| crystal | space group | system | functional | remark | result | experiment |
|---|---|---|---|---|---|---|
| trigonal Sr₃Zn₂Ga | #164 | - | TM | doubtful: it includes the strain energy of another functional's geometry | E_f -0.16 eV/atom | - |
| hexagonal SrAuP | #187 | (112̄0) slab, 10.6 Å film | r2SCAN+rVV10 | - | electronic density of states near the Fermi level (within about 0.2 eV) 0.087 states/eV per atom | - |
| tetragonal Fe₄Pt₄Ni | #139 | - | HSE06 | - | calculated band gap 0.00 eV | - |
| hexagonal CaPtGe | #189 | (101̄0) slab, 18.2 Å film | PBEsol | - | electronic density of states near the Fermi level (within about 0.2 eV) 0.442 states/eV per atom | - |
| Mn2In3 | P4/m | - | PBEsol | not the ground state | mean atomic volume 17.9 A^3/atom | - |
| hexagonal PtAg₁₅ | #187 | neutral point defect Agᵢ, 32-atom cell | r2SCAN | - | electronic density of states near the Fermi level (within about 0.4 eV) 0.267 states/eV per atom | - |
| cubic copper(I) tetracyanoborate (CuBC₄N₄) | #215 | point defect As_B, 1 in 4 | HSE06 | - | mean dopant-site bond length (CN = 4) 2.026 Å; per-atom volume change ΔV/V_0 3.268 % | - |
| Mg₃YSc₃ | - | (0001)-cut slab, about 13 Å thick (on the ordered crystal's own axes), with Cd for the outermost Mg | r2SCAN | - | E_vac − E_F 3.77 eV | - |
| cubic MgScCu₄ | #216 | neutral point defect Sc_Mg, 48-atom cell | r2SCAN | - | mean radial displacement of the defect's first coordination shell (positive outward) 0.008 Å; maximum host-atom displacement Δr_max 0.061 Å | - |
| tetragonal Rb₂NaLiTe₂ | #115 | point defect Sb_Te, 1 in 8 | r2SCAN | - | a-axis lattice constant 5.093 Å; c 8.212 Å; mean dopant-site bond length (CN = 4) 3.071 Å; per-atom volume change ΔV/V_0 0.740 % | - |
| triclinic CuSnF₆ | #2 | - | r2SCAN | - | calculated band gap 0.92 eV | - |
| tetragonal Ti₃Ta₂Ru₄Co | #99 | (110) slab, 4.3 Å film | PET-OMat-S (machine-learned potential) | - | surface formation energy 2.12 J m⁻² | - |
| monoclinic Rb₂TcCl₂I₄ | #12 | (110) slab, 18.3 Å film | r2SCAN-L | doubtful: it includes the strain energy of another functional's geometry | surface formation energy 0.07 J m⁻² | - |
| monoclinic Pd₃NiSn₆ | #14 | neutral point defect v_Sn (next to 1 Ni, 4 Pd and 4 Sn), 40-atom cell | r2SCAN | - | mean radial displacement of the defect's first coordination shell (positive outward) 0.002 Å; maximum host-atom displacement Δr_max 0.969 Å | - |
| hexagonal Nb₅Pt₃O | #193 | neutral point defect v_O, 36-atom cell | r2SCAN | - | electronic density of states near the Fermi level (within about 0.4 eV) 0.692 states/eV per atom | - |
| Sr2Pt3AuGa4 | C222 | - | r2SCAN | - | a-axis lattice constant 6.318 Å; unit-cell parameter b 6.446 Å; c 9.930 Å | - |
| ScHf2Pt2 | P4/mbm | neutral Sc vacancy, 30-atom cell | LDA | - | electronic density of states near the Fermi level (within about 0.4 eV) 0.874 states/eV per atom | - |
| tetragonal CaPt₂AlSi | #129 | - | PET-OMat-S (machine-learned potential) | - | elastic modulus C44 46.24 GPa; ν_H 0.412; longitudinal sound velocity v_l (polycrystalline) 3.991 km s⁻¹; speed of sound (shear waves, polycrystal) 1.544 km s⁻¹; Debye temperature (elastic) 198.1 K | - |
| orthorhombic Zn₄SSe₃ | #38 | - | HSE06 | - | calculated largest gap near E_F 2.507 eV; calculated HOMO-LUMO gap 2.507 eV | - |
| β-thulium disilicate | - | (110) slab, 5.3 Å film | PBEsol | not the ground state | average nearest-neighbor distance 1.728 Å; z_max − z_min of the slab's atomic positions 4.104 Å; minimum interatomic distance 1.623 Å | - |
| tetragonal USn₃ | #123 | neutral point defect v_Sn (site 2 of 2), 32-atom cell, U-rich | r2SCAN | doubtful: it includes the strain energy of another functional's geometry | E_form 0.18 eV | - |
| tetragonal NbAl₂W₁₂ | #87 | - | HISS | - | mean atomic volume 15.7 A^3/atom | - |
| cubic Sr₄TaTi₃O₁₂ | #229 | neutral point defect v_O (next to 2 Ti), 40-atom cell | r2SCAN+rVV10 | - | electronic density of states near the Fermi level (within about 0.4 eV) 0.248 states/eV per atom | - |
| trigonal RhTeBr | #156 | isolated sheet, 1 layer | LDA+SOC | doubtful | ionization energy 5.44 eV | - |
| monoclinic UAg₂Tl₂Se₄ | #12 | (010) slab, 6.3 Å film | PBEsol | - | magnetic moment per atom 0.04 Bohr magnetons per atom | - |
| cubic CrMnFeGa | #216 | neutral point defect Cr_Mn, 32-atom cell, from the pure elements | PBEsol | - | E_form 0.49 eV | - |
| alpha-cristobalite germanium dioxide | - | point defect W_Ge, 1 in 8 | vdW-DF-C09 | - | net magnetic moment of the simulation cell (spin only) 1.926 μ_B; largest local magnetic moment (spin contribution) 1.287 μ_B | - |
| rhombohedral Sr₄N₂BrI | #166 | neutral point defect Srᵢ, 32-atom cell, from the pure elements | HSE06 | doubtful: it includes the strain energy of another functional's geometry | E_form 5.34 eV | - |
| monoclinic FePt₃Ga | #15 | - | r2SCAN+rVV10 | - | electronic density of states near the Fermi level (within about 0.2 eV) 0.409 states/eV per atom; spin polarization near the Fermi level -24.71 %; largest local magnetic moment (spin contribution) 3.413 μ_B | - |
| monoclinic VSeSH | #6 | - | r2SCAN+D3(BJ) | - | orientationally averaged effective hole mass (harmonic average) 1.864 m_0; median energy of optical transitions 3.598 eV; ΔH_mix relative to VSe₂H (R3m) and VS₂H (R3m) -0.747 meV atom⁻¹ | - |
| CdZn4S5 | Cm | neutral H interstitial, 30-atom cell | HSE06 | - | calculated largest gap near E_F 2.341 eV; calculated HOMO-LUMO gap 0.254 eV; net magnetic moment of the simulation cell (spin only) 1 μ_B; largest local magnetic moment (spin contribution) 0.181 μ_B | CdZn4S5 (alloy, F-43m): band gap = 3.25 eV (film, 190 nm, optical absorption) |
| orthorhombic YMn₂PN | #63 | - | PBEsol | doubtful: it relaxed to a cell whose proportions differ from the given one's by over 8% | magnetic moment per atom 0.21 Bohr magnetons per atom | - |